We ran r2SCAN on Zn2Sn2PSb3 (C2) and found that its lattice constant a is 13.71 Å, its unit-cell parameter b is 6.164 Å and its cell parameter along the c axis is 6.143 Å. We ran r2SCAN on a lithium-on-palladium substitution (Li_{Pd}) (next to 2 Cu, 3 In and 7 Pd) in Pd4CuIn (C2/m) (1 of 24 replaced) and found that its lattice constant a is 8.845 Å, its unit-cell parameter b is 3.812 Å, its cell parameter along the c axis is 5.663 Å, its ⟨dNN⟩ (dopant site, 12-fold coordination) is 2.769 Å and its relative change in volume per atom is -0.314 %. When a tin-on-silicon substitution (Sn_{Si}) in ScPdSi (Pnma) (1 of 8 replaced) is calculated with r2SCAN, the lattice constant a is 6.619 Å, the unit-cell parameter b is 4.148 Å, the cell parameter along the c axis is 7.425 Å, the ⟨dNN⟩ (dopant site, 9-fold coordination) is 2.841 Å and the relative change in volume per atom is 2.876 %. We ran r2SCAN on a gallium-on-indium substitution (Ga_{In}) in Mg2Ag3In (Cmmm) (x_Ga = 16.7%) and found that its lattice constant a is 4.672 Å, its unit-cell parameter b is 14.03 Å, its cell parameter along the c axis is 6.719 Å, its ⟨dNN⟩ (dopant site, 14-fold coordination) is 3.053 Å and its relative change in volume per atom is -0.984 %. We ran r2SCAN on Al4PAs3 (R3m) and found that its lattice constant a is 3.977 Å and its cell parameter along the c axis is 38.97 Å. When a chlorine-on-bromine substitution (Cl_{Br}) in cesium hexafluorobromate (R-3m) (1 of 4 replaced) is calculated with r2SCAN, the lattice constant a is 5.721 Å, the cell parameter along the c axis is 15.41 Å, the ⟨dNN⟩ (dopant site, 6-fold coordination) is 1.799 Å and the relative change in volume per atom is -1.177 %. When Hf2VSnS8 (P2/m) is calculated with r2SCAN+D3(BJ), the lattice constant a is 8.434 Å, the unit-cell parameter b is 3.593 Å, the cell parameter along the c axis is 8.577 Å, the crystal density is 5.009 g/cm³, the average distance from each atom to its closest neighbor is 2.462 Å and the interaxial angle β in the conventional cell is 92.89 °. When La2AgIn3 (P3m1) is calculated with r2SCAN, the lattice constant a is 4.916 Å and the cell parameter along the c axis is 7.985 Å. When B substituting for N (next to 1 Mo and 5 W) in ZrW2MoN2 (P4mm) (25% B) is calculated with r2SCAN, the lattice constant a is 3.059 Å, the cell parameter along the c axis is 8.466 Å, the ⟨dNN⟩ (dopant site, 6-fold coordination) is 2.136 Å and the relative change in volume per atom is 2.340 %. When K2YScTe4 (P2/m) is calculated with r2SCAN, the lattice constant a is 7.626 Å, the unit-cell parameter b is 4.401 Å and the cell parameter along the c axis is 8.537 Å. When a silver-on-cadmium substitution (Ag_{Cd}) in MgCdGe2P4 (I-4) (1 of 5 replaced) is calculated with r2SCAN, the lattice constant a is 5.769 Å, the cell parameter along the c axis is 10.62 Å, the ⟨dNN⟩ (dopant site, 4-fold coordination) is 2.493 Å and the relative change in volume per atom is -0.635 %. We ran r2SCAN on Si substituting for Al (site 3 of 5) in Ba2Al7Ge (P-4m2) (1 in 28) and found that its lattice constant a is 4.634 Å, its cell parameter along the c axis is 10.96 Å, its ⟨dNN⟩ (dopant site, 4-fold coordination) is 2.601 Å and its relative change in volume per atom is -0.434 %. When a germanium-on-selenium substitution (Ge_{Se}) in stannite copper cadmium tin selenide (I-42m) (1 of 16 replaced) is calculated with r2SCAN, the lattice constant a is 5.829 Å, the cell parameter along the c axis is 11.55 Å, the ⟨dNN⟩ (dopant site, 4-fold coordination) is 2.501 Å and the relative change in volume per atom is -0.134 %. When Zr3SnTe8 (P63mc) is calculated with r2SCAN, the lattice constant a is 8.229 Å and the cell parameter along the c axis is 13.68 Å. When TaCuGe2 (P4/nmm) is calculated with r2SCAN, the lattice constant a is 3.671 Å and the cell parameter along the c axis is 8.941 Å. When a copper-on-zinc substitution (Cu_{Zn}) (next to 4 Ir and 4 Zn) in TaIrZn2 (F-43m) (1 of 16 replaced) is calculated with r2SCAN, the lattice constant a is 6.176 Å, the ⟨dNN⟩ (dopant site, 8-fold coordination) is 2.654 Å and the relative change in volume per atom is -0.276 %. When GeS2 (Fdd2) is measured, a = 11.66, b = 22.34, c = 6.86 Å (diffraction, on the paper's own axes). We ran HSE06 on germanium disulfide (Fdd2) and found that its lattice constant a is 10.95 Å and its unit-cell parameter b is 22.79 Å. When Pb substituting for As (5-fold site) in LaIrPdAs2 (P4/nmm) (1 in 16) is calculated with r2SCAN, the lattice constant a is 4.447 Å, the cell parameter along the c axis is 9.876 Å, the ⟨dNN⟩ (dopant site, 5-fold coordination) is 2.785 Å and the relative change in volume per atom is 1.485 %. We ran r2SCAN on a lead-on-molybdenum substitution (Pb_{Mo}) in MoFe4Pt (F-43m) (1 of 4 replaced) (remark: doubtful) and found that its lattice constant a is 6.822 Å, its ⟨dNN⟩ (dopant site, 16-fold coordination) is 2.907 Å and its relative change in volume per atom is 3.487 %. We ran r2SCAN on LiCu2SbSe4 (I-42m) and found that its lattice constant a is 5.785 Å and its cell parameter along the c axis is 11.23 Å. When Zn substituting for Fe in calcite-type FeBO3 (R-3c) (1 in 8) is calculated with r2SCAN, the lattice constant a is 4.620 Å, the cell parameter along the c axis is 14.50 Å, the ⟨dNN⟩ (dopant site, 6-fold coordination) is 2.093 Å and the relative change in volume per atom is -0.040 %. We ran r2SCAN on a bismuth-on-germanium substitution (Bi_{Ge}) (next to 5 Ge, 2 Nb and 3 Ta) in TaNb2Ge6 (C222) (x_Bi = 4.17%) and found that its lattice constant a is 5.013 Å, its unit-cell parameter b is 8.685 Å, its cell parameter along the c axis is 6.801 Å, its ⟨dNN⟩ (dopant site, 10-fold coordination) is 2.902 Å and its relative change in volume per atom is 2.073 %. We ran r2SCAN on a zirconium-on-calcium substitution (Zr_{Ca}) (site 2 of 3) in calcium metasilicate-walstromite (1 of 6 replaced) and found that its lattice constant a is 6.723 Å, its unit-cell parameter b is 6.693 Å, its cell parameter along the c axis is 9.356 Å and its relative change in volume per atom is 0.013 %. When CdSn7O8 (Pmm2) is calculated with r2SCAN+rVV10, the lattice constant a is 3.765 Å, the unit-cell parameter b is 15.17 Å and the cell parameter along the c axis is 4.697 Å.